DFT results

[PET-OMat-S (machine-learned potential)] niobium manganese silicide Nb₅Mn₅Si₆ (P31m): volume = 14 Å³ per atom
[PBE] Pt-Cu compound PtCu₃ (Pm3̄m): volume = 13 Å³ per atom
[LDA] boron nitride (P6̄m2): volume = 9 Å³ per atom; vs experimental value: BN (F-43m): volume 5.91 Å³/atom (diffraction)
[MS2] 4H-Ge (P63/mmc), +2.25% biaxial strain in the (10-10) plane: volume = 24 Å³ per atom; vs experimental value: unstrained Ge (Fd-3m): volume 22.63 Å³/atom (298 K, diffraction)
[PET-MAD-S 1.6 (machine-learned potential)] cubic dititanium carbide, +0.8% biaxial strain parallel to (110): volume = 13 Å³ per atom
[PBEsol] orthorhombic perovskite barium titanate, +3% biaxial strain parallel to (001): volume = 13 Å³ per atom; vs experimental value: unstrained BaTiO3 (Amm2): volume 12.87 Å³/atom (diffraction)
[PBE] RhCo (P-3m1): volume = 13 Å³ per atom
[PBE+D3(BJ)] selenium (P3₁21), [0001] axis strained uniaxially by +1%: volume = 24 Å³ per atom; vs experimental value: unstrained Se (P3121): volume 26.10 Å³/atom (diffraction)
[SevenNet-0 (machine-learned potential)] Mo₂GeSi₃ (Amm2): volume = 14 Å³ per atom
[r2SCAN] T2-V₅B₂Si: volume = 11 Å³ per atom; vs experimental value: volume 11.38 Å³/atom (diffraction)
[PET-OMat-S+D3(BJ) (machine-learned potential)] sodium calcium selenide Na₂CaSe₂ (Ibam): volume = 29 Å³ per atom
[MEAM (force field)] β-nickel monoaluminide, at 4 GPa: volume = 12 Å³ per atom; vs experimental value: NiAl (Pm-3m) at ambient pressure: volume 11.96 Å³/atom (diffraction)
[PBE] PbZn₂SSe₂ (P3̄m1): volume = 22 Å³ per atom
[LAK] cassiterite (tin dioxide), +3% biaxial strain parallel to (001): volume = 13 Å³ per atom; vs experimental value: unstrained SnO2 (P42/mnm): volume 11.91 Å³/atom (diffraction)
[PBEsol] ZrTi3N4 (R-3m), -1.6% biaxial strain in the (0001) plane: volume = 10 Å³ per atom
[PBEsol] rocksalt yttrium arsenide (Fm3̄m): volume = 24 Å³ per atom; vs experimental value: volume 24.21 Å³/atom (diffraction)
[PBEsol] L10 MnGa (P4/mmm): volume = 13 Å³ per atom
[PBEsol] Sc2Y2AlN5 (R3m), at 15 GPa: volume = 11 Å³ per atom
[MACE-MPA-0 (machine-learned potential)] Ru-Co-Ni-Al compound RuCoNiAl₃ (P4mm): volume = 12 Å³ per atom
[PBEsol] W-Ga-Al compound W₆GaAl (Pm3̄): volume = 15 Å³ per atom
[MACE-MPA-0 (machine-learned potential)] MnFe3 (C2/m), +1.5% uniaxial strain along [100]: volume = 11 Å³ per atom
[PBEsol] diniobium carbide (P3̄m1), at 3 GPa: volume = 14 Å³ per atom
[r2SCAN] Sn₂STe (P4/mmm), at 0.5 GPa: volume = 28 Å³ per atom
[PBE] Mn-Fe-Pt-Ni compound MnFePtNi₉ (P4mm), +2% biaxial strain parallel to (110): volume = 12 Å³ per atom
[LDA] LaBiAl2O6 (P42/mcm): volume = 11 Å³ per atom
[PET-OMat-S (machine-learned potential)] Sc5In2N7 (I4/mmm), at 9 GPa: volume = 11 Å³ per atom
[RPBE] cobalt hafnium zirconium silicide Co₄HfZrSi₄ (Cmmm): volume = 14 Å³ per atom
[PBE+D3(BJ)] Ge₃PbC₄ (P3m1): volume = 16 Å³ per atom
[PET-OMAD-S+D3(BJ) (machine-learned potential)] CdZnGe₄O₁₀ (Amm2), -1.6% biaxial strain parallel to (001) (remark: doubtful: it relaxed to a cell whose proportions differ from the given one's by over 8%): volume = 11 Å³ per atom
[PBEsol] bismuth scandium aluminum oxide BiScAl₂O₆ (I4̄2m), at 16 GPa: volume = 9 Å³ per atom
[PET-OMAD-S+D3(BJ) (machine-learned potential)] hafnium zirconium chloride HfZrCl₈ (P2), +1.5% biaxial strain parallel to (001): volume = 26 Å³ per atom
[LDA] boron phosphide (P6₃/mmc): volume = 10 Å³ per atom; vs experimental value: BP (F-43m): volume 11.77 Å³/atom (diffraction)